[PET-OMAD-S+D3(BJ) (machine-learned potential)] wurtzite gallium nitride (remark: without LO-TO splitting): highest-frequency Γ mode without LO–TO splitting = 690 cm⁻¹; vs observed: highest zone-centre phonon 692 cm⁻¹ (300 K, inelastic x-ray scattering)
[SevenNet-l3i5 (machine-learned potential)] Mn2OSe (R-3m, No. 166) (remark: without LO-TO splitting): highest-frequency Γ mode without LO–TO splitting = 359 cm⁻¹